Calculated properties

La2TiVO6 (space group P21/c), (110) surface / r²SCAN / γ_surf: 1.5 J/m²
Fe₂LuSiC (space group Cmcm, no. 63), hydrogen interstitial defect (Hᵢ) / r²SCAN / binding energy of a single interstitial H atom: -0.52 eV / volume occupied by a single inserted H atom: 1.6 Å^3 / change in total magnetic moment of the cell on adding one H atom: 0.29 Bohr magnetons
Nb₆O (space group C2/m, no. 12) / GGA-PBEsol / average volume per atom: 16 Å3/atom
NiMgO₂ (space group P4/mmm, no. 123) / HSE / net magnetic moment μ: 0.0 Bohr magnetons per atom
type-I clathrate Ge (space group Pm-3n) / r²SCAN / theoretical density: 4.68 g/cm³ / decomposition energy (negative if stable): 54 meV/atom / cohesive energy per atom: 3.83 eV/atom [experiment: Ge (Fd-3m): cohesive energy = 377 kJ/mol, or 3.91 eV per atom (atomisation enthalpy); Ge (diamond, Fd-3m): density = 5.32 g/cm³ (298 K)]
CrLi₂O₄ (space group R3̄, no. 148) / r²SCAN / shear modulus μ: 18 GPa / elastic modulus: 47 GPa
GaKS₂ (space group I4̄2d, no. 122) / r²SCAN+rVV10 / theoretical density: 2.92 g/cm³ / decomposition energy (negative if stable): 56 meV/atom / cohesive energy per atom: 3.72 eV/atom
Au₄Ca₂Rb (space group Immm, no. 71), (114) surface / r²SCAN / γ_surf: 0.5 J/m²
InAlO3 (space group C2/m) / HSE / theoretical band gap: 4.3 eV
MoK₂O₄ (space group Fd3̄m, no. 227) / r²SCAN+rVV10 / average volume per atom: 17 Å3/atom [experiment: MoK2O4 (C2/m): volume = 18.21 Å³/atom (diffraction)]
CsSc16Te20 (space group P-6m2) / r²SCAN+rVV10 (remark: metallic, and in good metals electrons carry most of the heat) / Debye sound velocity: 1.62 km/s / longitudinal sound velocity along the fastest direction: 3.68 km/s / slowest speed of sound in any crystal direction: 1.02 km/s / polycrystalline acoustic impedance: 13.9 MRayl / minimum lattice thermal conductivity at room temperature (Cahill model): 0.33 W/(m·K)
TaMo2Te5I (space group Pmmn), (010) surface / r²SCAN+rVV10 / γ_surf: 0.2 J/m²
FeCaSb₂ (space group P4/nmm, no. 129) / r²SCAN / formation energy per atom: -0.5 eV/atom
BeSiN₂ (space group P4₁2₁2, no. 92), (100) surface / r²SCAN / ionization potential: 5.8 eV
Al₂PtRuLa₂ (space group Pmc2₁, no. 26), (011) surface / RPBE / RPBE molecular adsorption energy of N₂: -0.56 eV
Co₃SeS₅ (space group P2₁, no. 4), double counting: fixed, kelvin: 600 / r²SCAN+DMFT at 600 K with a fixed double counting, paramagnetic / DMFT spectral gap in the paramagnetic state: 0.0 eV